First-principles data

CrCo7 (space group P4/mmm) | DFT-r2SCAN | net magnetic moment 1.86 μB/atom
CrPt<sub>2</sub>Cd (space group P4/mmm), under uniaxial strain of +2.4% in the [110] direction | PBEsol+DMFT | calculated band gap 0.00 eV
Sc<sub>4</sub>In<sub>3</sub>N<sub>7</sub> (space group I4/mmm), at a pressure of 12 GPa | DFT-r2SCAN | onset of strong absorption (10 per μm) 3.117 eV | reflectance at 589 nm 26.66 % | refractive index at 589 nm 3.115 | refractive index at 193 nm 2.341 | extinction coefficient at 193 nm 1.685
Ti4CrN5 (space group I4/mmm) | DFT-HSE06 | largest spin moment on one atom 2.630 μB
Pb<sub>2</sub>CdSn<sub>3</sub>S<sub>6</sub> (space group C2/m), under uniaxial strain of -3% in the [100] direction | DFT-PBEsol | lattice constant a 17.20 Å | lattice constant b 4.103 Å | lattice constant c 8.162 Å | density 6.311 g/cm³ | mean distance to the nearest neighbour 2.709 Å | shortest distance from S to its first shell of neighbours 2.590 Å
elemental nitrogen (space group P4<sub>2</sub>/mnm) | rVV10 | calculated band gap 6.60 eV; vs lab value: N2 (Pa-3): optical gap 8.5 eV (film, 6 K, VUV absorption)
Ba<sub>2</sub>IrO<sub>4</sub> (space group I4/mmm), ε<sub>biax</sub> = -1% in the (001) plane | DFT-r2SCAN | lattice constant a 3.969 Å | lattice constant c 13.44 Å | density 8.325 g/cm³ | mean distance to the nearest neighbour 2.212 Å | shortest distance from Ba to its first shell of neighbours 2.699 Å | longest distance from Ba to its first shell of neighbours 2.809 Å; vs lab value: unstrained Ba2IrO4 (K2NiF4-type layered perovskite, tetragonal, I4/mmm): a = 4.03, c = 13.333 Å
Sc<sub>5</sub>AgAu<sub>4</sub> (space group P4/mmm) | SCAN+rVV10 (remark: doubtful) | density of states within about 0.2 eV of the Fermi level 0.601 states/eV per atom
TaNbNi2Si2 (space group Pmn21), at 8 GPa | DFT-r2SCAN | density of states within about 0.4 eV of the Fermi level 0.543 states/eV per atom
InAlNSb (space group P3m1) | DFT-PBEsol | volume 19.5 Å³/atom
InGaSSe, isolated sheet, in-plane strain: -0.75%, biaxial | DFT-r2SCAN (remark: doubtful) | electron affinity 3.52 eV
PdTeO<sub>3</sub> (space group P2<sub>1</sub>/m) | rev-vdW-DF2 | extinction coefficient at 193 nm 1.547
Mg<sub>5</sub>Se<sub>4</sub>Te (space group I4/m) | DFT-r2SCAN | formation energy -1.34 eV/atom
InAl3S4 (space group P63mc) | MACE-MPA-0+D3(BJ) (machine-learned potential) (remark: without LO-TO splitting) | highest zone-center phonon frequency 394 cm-1
TiNbBi (space group P4/nmm) | r2SCAN+SOC | formation energy -0.01 eV/atom
HfSn<sub>2</sub>SSe<sub>5</sub> (space group P3m1), under uniaxial strain of -1.5% in the [1-100] direction | HSE06+D3 | lattice constant a 3.727 Å | lattice constant c 19.01 Å | density 6.064 g/cm³ | mean distance to the nearest neighbour 2.639 Å | shortest distance from Se to its first shell of neighbours 2.663 Å | longest distance from Se to its first shell of neighbours 2.687 Å
Sc<sub>2</sub>MnCdC (space group P4/mmm) | PET-OMat-S (machine-learned potential) (remark: not the ground state) | elastic constant C44 68.55 GPa | Poisson's ratio (Hill average) 0.222 | longitudinal speed of sound in a polycrystal 5.978 km/s | transverse speed of sound in a polycrystal 3.574 km/s | elastic Debye temperature 466.2 K
Rb<sub>2</sub>FeF<sub>5</sub> (space group P4/mmm), under uniaxial strain of +3% in the [001] direction | DFT-r2SCAN | volume 19.1 Å³/atom; vs lab value: unstrained Rb2FeF5 (Pnma): volume 16.48 Å³/atom (diffraction)
Ti<sub>7</sub>Ru (space group I4/mmm) | DFT-PBEsol | volume 15.8 Å³/atom
FeNi<sub>3</sub>B<sub>4</sub> (space group Pmm2) | MACE-MPA-0 (machine-learned potential) | volume 7.9 Å³/atom
CdClI (space group P21/m), +3.6% uniaxial strain along [001] | HSE06+D3 | longest distance from Cd to its first shell of neighbours 2.982 Å | mean transverse strain -1.209 %
RuIrAg<sub>3</sub>Al<sub>5</sub> (space group Cm) | DFT-r2SCAN | formation energy -0.32 eV/atom
RuAg<sub>2</sub>Cu<sub>3</sub> (space group P3m1) | DFT-r2SCAN | density of states within about 0.2 eV of the Fermi level 0.458 states/eV per atom | largest spin moment on one atom 1.115 μB
RaCr<sub>2</sub>Bi<sub>2</sub> (space group I4/mmm), (110) in-plane biaxial strain of +2%, no out-of-plane cell relaxation | DFT-PBEsol | density of states within about 0.2 eV of the Fermi level 0.629 states/eV per atom | largest spin moment on one atom 3.510 μB | energy relative to the unstrained cell 5.930 meV/atom | mean in-plane stress, positive in tension 1.712 GPa
TaW<sub>5</sub>Cr (space group Fmm2) | DFT-HSE06 | volume 15.5 Å³/atom
AlGaB<sub>4</sub> (space group Fddd) | DFT-HSE06 | calculated band gap 0.00 eV
CoIrPt<sub>4</sub>Al<sub>8</sub> (space group C2/m) | DFT-r2SCAN | density of states within about 0.4 eV of the Fermi level 0.173 states/eV per atom
LaYAl<sub>2</sub>O<sub>6</sub> (space group Imm2), at a pressure of 12 GPa | DFT-PBEsol | mean electron effective mass 0.72 m_e
C<sub>7</sub>H<sub>5</sub>F<sub>2</sub>NO (space group P2<sub>1</sub>), at a pressure of 4 GPa | rVV10 (remark: without LO-TO splitting) | highest zone-center phonon frequency 3189 cm-1
AgMnO<sub>2</sub> (space group P-1) | TASK | calculated band gap 0.65 eV; vs lab value: AgMnO2 (C2/m): band gap 1.43 eV (powder, indirect optical transition)
KSrSb (space group P6<sub>3</sub>/mmc) | DFT (LDA) | shear modulus (Hill average) 19.89 GPa | Young's modulus (Hill average) 49.09 GPa | elastic constant C11 59.25 GPa | elastic constant C12 26.56 GPa | elastic constant C13 13.24 GPa
Hg<sub>4</sub>S<sub>2</sub>SeTe (space group I-42m) | DFT-r2SCAN | volume 29.2 Å³/atom